| crystal | symmetry | experimental value | theory | result |
|---|---|---|---|---|
| wurtzite InN | P63mc | static permittivity = 13.1 | HSEsol | static dielectric constant 11.9 |
| Heusler AlCo2Ti | - | formation enthalpy = -220 kJ/mol (powder, 298 K, high-temperature direct synthesis calorimetry) | vdW-DF-cx | formation energy -0.63 eV/atom |